We ran r2SCAN meta-GGA on CaCuP in P6_3/mmc, hexagonal and found that its thermal expansion coefficient along the a axis at 300 K is 11.7 10⁻⁶/K, its thermal expansion coefficient along the b axis at 300 K is 11.7 10⁻⁶/K and its axial thermal expansivity α_c at 300 K is 16.4 10⁻⁶/K.

We ran r2SCAN+U on CaV2O5 in Pmmn and found that its thermal expansion coefficient along the a axis at 300 K is 12.7 10⁻⁶/K, its thermal expansion coefficient along the b axis at 300 K is 3.2 10⁻⁶/K and its axial thermal expansivity α_c at 300 K is 13.6 10⁻⁶/K.

When AlB2-type YB2 in P6/mmm is calculated with r2SCAN meta-GGA, the thermal expansion coefficient along the a axis at 300 K is 6.4 10⁻⁶/K, the thermal expansion coefficient along the b axis at 300 K is 6.4 10⁻⁶/K and the axial thermal expansivity α_c at 300 K is 7.3 10⁻⁶/K. In experiments on it, the linear thermal expansion coefficient is 9.4 10⁻⁶/K (in the basal plane, 300 to 900 K) and the linear thermal expansion coefficient is 8.5 10⁻⁶/K (AlB2 type, along c, 293 to 873 K).

We ran r2SCAN+U on TiTaO4 in I4_1md, tetragonal and found that its thermal expansion coefficient along the a axis at 300 K is 2.1 10⁻⁶/K, its thermal expansion coefficient along the b axis at 300 K is 2.1 10⁻⁶/K and its axial thermal expansivity α_c at 300 K is 5.9 10⁻⁶/K.

We ran r2SCAN meta-GGA on Ti3O in P-31c and found that its thermal expansion coefficient along the a axis at 300 K is 6.6 10⁻⁶/K, its thermal expansion coefficient along the b axis at 300 K is 6.6 10⁻⁶/K and its axial thermal expansivity α_c at 300 K is 8.9 10⁻⁶/K. Experimentally, Ti3O (phase not stated) has a linear thermal expansion coefficient of 3.3 10⁻⁶/K (293 to 373 K).

We ran r2SCAN+rVV10 on BaAu2S2 in I4_1/amd, tetragonal and found that its thermal expansion coefficient along the a axis at 300 K is 16.2 10⁻⁶/K, its thermal expansion coefficient along the b axis at 300 K is 16.2 10⁻⁶/K and its axial thermal expansivity α_c at 300 K is -4.7 10⁻⁶/K.

When vanadium(II) sulfide in Cmcm, orthorhombic is calculated with r2SCAN meta-GGA, the thermal expansion coefficient along the a axis at 300 K is 10.4 10⁻⁶/K, the thermal expansion coefficient along the b axis at 300 K is 9.6 10⁻⁶/K and the axial thermal expansivity α_c at 300 K is 10.3 10⁻⁶/K.

We ran r2SCAN+rVV10 on SnS2 in R-3m and found that its thermal expansion coefficient along the a axis at 300 K is 8.4 10⁻⁶/K, its thermal expansion coefficient along the b axis at 300 K is 8.4 10⁻⁶/K and its axial thermal expansivity α_c at 300 K is 16.9 10⁻⁶/K.

We ran r2SCAN meta-GGA on FeB-type MnB in Pnma and found that its thermal expansion coefficient along the a axis at 300 K is 8.7 10⁻⁶/K, its thermal expansion coefficient along the b axis at 300 K is 5.1 10⁻⁶/K and its axial thermal expansivity α_c at 300 K is 7.4 10⁻⁶/K.

When BaZn2(BO3)2 in P212121 is calculated with r2SCAN meta-GGA, the thermal expansion coefficient along the a axis at 300 K is 7.0 10⁻⁶/K, the thermal expansion coefficient along the b axis at 300 K is 8.4 10⁻⁶/K and the axial thermal expansivity α_c at 300 K is 7.6 10⁻⁶/K.

When epsilon-Ag2V4O11 in C2/m is calculated with r2SCAN meta-GGA, the thermal expansion coefficient along the a axis at 300 K is 29.0 10⁻⁶/K, the thermal expansion coefficient along the b axis at 300 K is -3.0 10⁻⁶/K and the axial thermal expansivity α_c at 300 K is 36.0 10⁻⁶/K.

We ran r2SCAN meta-GGA on olivine-type CaMgGeO4 and found that its thermal expansion coefficient along the a axis at 300 K is 10.3 10⁻⁶/K, its thermal expansion coefficient along the b axis at 300 K is 11.1 10⁻⁶/K and its axial thermal expansivity α_c at 300 K is 6.6 10⁻⁶/K.

We ran r2SCAN meta-GGA on BaSr2O3 in P-3m1 and found that its thermal expansion coefficient along the a axis at 300 K is 13.4 10⁻⁶/K, its thermal expansion coefficient along the b axis at 300 K is 13.4 10⁻⁶/K and its axial thermal expansivity α_c at 300 K is 13.5 10⁻⁶/K.

We ran r2SCAN meta-GGA on Al4TiO8 in C2/m, monoclinic and found that its thermal expansion coefficient along the a axis at 300 K is 2.3 10⁻⁶/K, its thermal expansion coefficient along the b axis at 300 K is 6.6 10⁻⁶/K and its axial thermal expansivity α_c at 300 K is 4.9 10⁻⁶/K.

When CrB-type tungsten monoboride is calculated with r2SCAN meta-GGA, the thermal expansion coefficient along the a axis at 300 K is 7.5 10⁻⁶/K, the thermal expansion coefficient along the b axis at 300 K is 4.5 10⁻⁶/K and the axial thermal expansivity α_c at 300 K is 4.7 10⁻⁶/K. In experiments on WB (I41/amd), the linear thermal expansion coefficient is 6.9 10⁻⁶/K (293 to 2478 K, approximate) and the linear thermal expansion coefficient is 6.9 10⁻⁶/K (ceramic).

We ran r2SCAN meta-GGA on β-ZnP2 in P21/c and found that its thermal expansion coefficient along the a axis at 300 K is 7.4 10⁻⁶/K, its thermal expansion coefficient along the b axis at 300 K is 6.1 10⁻⁶/K and its axial thermal expansivity α_c at 300 K is 7.5 10⁻⁶/K.